Within r2SCAN, barium gallate (C2) is found to have a m<sub>e</sub>* of 0.38 m0.

Within HSE06, TiAgB (Cmcm) (+2.4% biaxial strain in the (100) plane) is found to have an average volume per atom of 13.0 Å³/atom.

In experiments on BaAgBi (P63/mmc), the volume is 32.39 Å³/atom (diffraction). Within PET-OMat-S (machine-learned potential), BaAgBi (P6<sub>3</sub>/mmc) is found to have an average volume per atom of 34.4 Å³/atom.

hafnium(IV) telluride (P6<sub>3</sub>mc) (-2% (0001) biaxial strain) was studied in rVV10, where its DOS within ~0.2 eV of E<sub>F</sub> equals 0.311 states/eV per atom, its E(ε) − E(0) equals 6.607 meV per atom and its average in-plane stress (tensile positive) equals -1.554 GPa.